| Crystal | Symmetry | System | Method | Remark | Result | lab value |
|---|---|---|---|---|---|---|
| RbNaMgO2 | C2/c | at 5 GPa | HSE12 | - | calculated min. direct gap 5.174 eV | - |
| Sn3SbO4F3 | R3 | - | vdW-DF2 | - | direction-averaged hole mass m_h (harmonic mean) 1.659 m_e | - |
| NaAgF6 | R-3 | -1% uniaxial strain along [1-100] | GW (G0W0@HSE06) | - | calculated min. direct gap 6.061 eV | - |
| B4P3Sb | P3m1 | +0.5% uniaxial strain along [1-100] | BEEF-vdW | - | E(ε) − E(0) 0.310 meV per atom; uniaxial stress (+ tensile, − compressive) 1.580 GPa | - |
| AuSbTe | C2/c | - | PBEsol | - | bulk modulus K 38 GPa | - |
| YNiZn4 | P-6m2 | - | SCAN | - | DOS within ~0.2 eV of E_F 0.526 states/eV per atom | - |
| BaCa5Sr3Mg3 | Cmm2 | - | r²SCAN | - | DOS within ~0.4 eV of E_F 1.034 states/eV per atom; highest Γ-point phonon frequency of the simulation cell 188.5 cm-1; mixing energy relative to Ba2SrMg and Ca2SrMg in the P4/mmm structure 7.532 meV per atom | - |
| SrMgAu2Ga2 | P-3m1 | - | PBEsol | - | DOS within ~0.2 eV of E_F 0.361 states/eV per atom; Hill shear modulus 32.24 GPa; Young's modulus E in the Hill approximation 83.72 GPa; elastic modulus C11 146.8 GPa; elastic modulus C12 69.96 GPa; elastic modulus C13 32.32 GPa | - |
| InGa4As5 | I-4m2 | - | PET-OMat-S (machine-learned potential) | - | average volume per atom 24.9 Å³ per atom | - |
| Ti3Ir2NiGa3 | P-62m | - | HSE06 | - | calculated energy band gap 0.00 eV | - |
| NaGaIn2F6 | R-3m | - | LDA | - | direction-averaged hole mass m_h (harmonic mean) 1.639 m_e | - |
| PdTe | R-3m | - | rVV10 | without LO-TO splitting | top zone-centre optical mode 185 cm-1 | - |
| Ga2AlPAs2 | P3m1 | +0.75% biaxial strain in the (0001) plane | PBEsol | - | average volume per atom 22.1 Å³ per atom | - |
| Ba4AsP11 | P1 | - | PBEsol | doubtful | effective mass of electrons 0.70 m_e | - |
| Al5As4Sb | I-4 | -0.8% uniaxial strain along [001] | r²SCAN | - | cell length a 9.153 Å; c 5.731 Å; ρ_calc 3.848 g/cm3; average nearest-neighbor distance 2.478 Å; minimum distance from As to its nearest neighbors 2.460 Å; maximum first-shell bond length around arsenic 2.472 Å | - |
| MgSnO3 | Cmcm | - | TPSSh | - | calculated energy band gap 3.03 eV | MgSnO3 (phase not stated): optical gap 3.38 eV (film, direct allowed, spray-deposited from 1:1 Mg:Sn solution, annealed at 500 C, Tauc plot) |
| Ca3Pt4Zn | I4/mmm | - | HSE12s | - | average volume per atom 18.9 Å³ per atom | - |
| YZrAl | P4/nmm | - | HSE06 | - | average volume per atom 25.0 Å³ per atom | - |
| B19 WIr | - | -1.5% biaxial strain in the (010) plane | r2SCAN+rVV10 | - | average volume per atom 14.6 Å³ per atom | unstrained WIr (Pmma): volume 14.78 Å³/atom (diffraction) |
| ZnSe | Fm-3m | +1% biaxial strain in the (001) plane | r²SCAN | - | ρ_calc 6.310 g/cm3; average nearest-neighbor distance 2.635 Å; minimum distance from Se to its nearest neighbors 2.635 Å; maximum first-shell bond length around selenium 2.685 Å; out-of-plane strain ε_⊥ for the (001) orientation -0.856 % | unstrained ZnSe (cubic, F-43m): density 5.266 g/cm³ (300 K) |
| Au3Cu | Pm-3m | +2.4% shear strain between [110] and [001] | HISS | - | calculated energy band gap 0.00 eV | unstrained Au3Cu (ordered L1_2, Pm-3m): band gap 0 eV (metallic, no gap) |
| Ag2S | P212121 | - | SOGGA | - | average volume per atom 17.1 Å³ per atom | Ag2S (P21/c): volume 17.97 Å³/atom (diffraction) |
| GdGa3O6 | R3 | +2.4% uniaxial strain along [0001], other dimensions held | MGGAC | - | net spin moment 0.70 μ_B/atom | - |
| Au4Ag2ZnCd | I4/mmm | - | PET-MAD-S 1.6 (machine-learned potential) | - | Hill shear modulus 19.33 GPa; Young's modulus E in the Hill approximation 54.57 GPa; highest Γ-point phonon frequency of the simulation cell 167.9 cm-1; Voigt-Reuss-Hill Poisson ratio ν_VRH 0.411; aggregate compressional wave velocity V_P 3.023 km s⁻¹; S-wave velocity of the polycrystalline material 1.174 km s⁻¹ | - |
| ZrNb2N3 | P-6m2 | - | GAM | - | average volume per atom 11.2 Å³ per atom | - |
| Li4OBr2 | I4/mmm | +2.25% uniaxial strain along [110] | PET-MAD-S 1.6 (machine-learned potential) | - | E(ε) − E(0) 1.593 meV per atom; uniaxial stress (+ tensile, − compressive) 1.471 GPa | - |
| chalcopyrite AgAlS2 | - | +2% uniaxial strain along [001] | HSE06+BSE | - | n_BSE(589 nm) 2.518 | unstrained AgAlS2 (chalcopyrite, I-42d): refractive index 2.3 |
| SnGe | P6_3mc | - | BLYP | - | DOS within ~0.2 eV of E_F 0.035 states/eV per atom | - |
| Mn2Al3In | Fmmm | - | AM05 | doubtful: it includes the strain energy of another functional's geometry | mixing energy relative to MnAl2 and MnIn2 in the P4/mmm structure 40.44 meV per atom | - |
| InAl3SbAs3 | P3m1 | - | PET-OMAD-S (machine-learned potential) | - | average volume per atom 25.7 Å³ per atom | - |
| BaZrN2O8 | P-3m1 | - | SevenNet-l3i5 (machine-learned potential) | - | average volume per atom 13.7 Å³ per atom | - |
| Lu2N | R-3m | - | optB88-vdW | - | calculated energy band gap 0.00 eV | - |